## ZnAlPS (No. 160)
r2SCAN meta-GGA results
volume per atom: 20.0 Å3/atom

## Pb2Y2O7 (Fd-3m)
r2SCAN meta-GGA results
volume per atom: 13.8 Å3/atom

## Th4Ge3S (R-3m)
r2SCAN+rVV10 results
volume per atom: 26.9 Å3/atom

## ScIrSi (Pnma)
r2SCAN+rVV10 results
volume per atom: 15.8 Å3/atom

## Er<sub>5</sub>CuS<sub>4</sub> (No. 12)
r2SCAN+rVV10 results
volume per atom: 20.4 Å3/atom

## Mg2Ga2Te5 (P-3m1)
HSE06 hybrid DFT results
volume per atom: 31.1 Å3/atom

## Li<sub>2</sub>Ti<sub>6</sub>O<sub>13</sub> (No. 12)
r2SCAN meta-GGA results
volume per atom: 12.4 Å3/atom
expt.: volume = 12.32 Å³/atom (diffraction)

## CsIn<sub>5</sub>S<sub>8</sub> (No. 12)
r2SCAN meta-GGA results
volume per atom: 24.4 Å3/atom